Calculated properties

We ran GGA-PBEsol on MnFeNi [P3m1] and found that its atomic volume is 10.2 Å³/atom.
When the titanium tantalum aluminum carbide Ti3Ta3Al2C4 [P3m1, trigonal] is calculated with GGA-PBEsol, the density of states within about 0.4 eV of the Fermi energy is 0.338 states/eV per atom.
When a neutral In vacancy (site 1 of 4) in In4AlAs5 [Cm] (30-atom cell) is calculated with PBE+D3 (remark: doubtful: the moment doesn't fit the electron count, so bands are partly filled on this k-mesh), the net spin magnetic moment per cell is 0.678 μB and the maximum atom-resolved spin moment is 0.221 μB.
When an atomically thin sheet of bulk Janus 3R-MoSSe (5-layer-thick film) is calculated with optB86b-vdW (remark: doubtful), the workfunction is 6.07 eV.
We ran HSE06@PBE on an atomically thin sheet of Sn3S2Se4 [C2/m, monoclinic] (1L) and found that its ionisation energy is 6.76 eV.
When a (001) slab of carobbiite (KF) (13.5 Å thick layer) is calculated with PBE+D3, the electron affinity (EA) is 0.60 eV.
When a (11-20) slab of SiC [R3m, rhombohedral] (7.7 Å thick layer) is calculated with revPBE, the workfunction is 4.69 eV. In the lab, SiC (alpha, P63mc) shows a work function of 4.6 eV (300 K).
We ran GGA-PBE on a neutral P interstitial in Ga6PAs2Sb3 [Pm] (24-atom cell) and found that its maximum host-atom displacement is 1.117 Å.
When an atomically thin sheet of W4TeSe7 is calculated with PET-OMAD-S+D3(BJ) (machine-learned potential) (remark: doubtful: the cell and its end members may not have kept one structure), the mixing enthalpy ΔH_mix with respect to WTe2 and WSe2 in the same 2D structure is 2.785 meV per atom.
When high quartz (SiO2) is calculated with r2SCAN meta-GGA, the atomic volume is 13.7 Å³/atom. Experiment gives it a volume of 13.23 Å³/atom (diffraction).
When a (100) slab of alpha-PbO2-type GeO2 [Pbcn, orthorhombic] (6.6 Å thick layer) is calculated with GGA-PBE, the ionisation energy is 8.41 eV.
When the (110) surface of L10 AgAu [P4/mmm] (10.3 Å film) is calculated with GGA-PBE, the workfunction is 4.65 eV.
We ran GGA-PBE on CaPbTi2O5S [Amm2] (remark: doubtful: the cell and its end members may not have kept one structure) and found that its mixing enthalpy with respect to Amm2 Pb2Ti2O5S and Amm2 Ca2Ti2O5S is 15.21 meV per atom.
When a neutral missing selenium atom in Mo2S2SeTe [P3m1, trigonal] (24 atoms/cell) is calculated with r2SCAN meta-GGA (remark: doubtful), the net spin magnetic moment per cell is 0.125 μB and the maximum atom-resolved spin moment is 0.049 μB.
We ran SevenNet-l3i5 (machine-learned potential) on a (11-20) slab of indium gallium antimonide InGaSb2 [P3m1, trigonal] (6.7 Å thick layer) and found that its γ_surf is 0.30 J/m^2.
We ran PBE0@PBE on the (101) surface of CaCdF4 [P4/mmm] (6.4 Å film) and found that its calculated minimum direct band gap is 7.128 eV.
We ran GGA-PBEsol on a neutral Si vacancy (site 3 of 6) in Ti2TaNbSi8 [Cm] (24-atom cell, from the pure elements) and found that its E_form is 0.67 eV.
When GeNiSi [F-43m, cubic] is calculated with PET-OMat-S (machine-learned potential), the enthalpy of formation is -0.23 eV/atom.
We ran vdW-DF2 on a neutral sulfur-on-molybdenum antisite defect in molybdenite (MoS2) [P6_3/mmc, hexagonal] (+1% biaxial strain in the (0001) plane, 24-atom supercell) and found that its calculated largest spacing between adjacent energy levels near the Fermi level is 0.209 eV and its calculated gap between the highest occupied and lowest unoccupied levels is 0.000 eV.
We ran GGA-PBEsol on neutral interstitial hydrogen in face-centered cubic Ti (27-atom supercell, referenced to the pure elements) and found that its E_form is -0.81 eV.
We ran DFT-LDA on a (110) slab of diamond cubic Si [Fd-3m, cubic] (film thickness: 17.4 Å, termination: H) and found that its calculated minimum direct band gap is 0.779 eV. When bulk Si (diamond, Fd-3m) is measured, the smallest direct gap is 3.4 eV (approximate).
We ran MACE-MPA-0 (machine-learned potential) on TiSiO4 [I4_1md, tetragonal] and found that its enthalpy of formation is -2.92 eV/atom.
When a (001) slab of B20 CoGe [P2_13, cubic] (6.9 Å thick layer) is calculated with DFT-LDA (remark: doubtful: it includes the strain energy of another functional's geometry), the γ_surf is 1.72 J/m^2.
We ran GFN1-xTB (tight binding) on the indium gallium aluminum phosphide In2Ga3AlP6 [Cm, monoclinic] and found that its bulk modulus B is 71 GPa.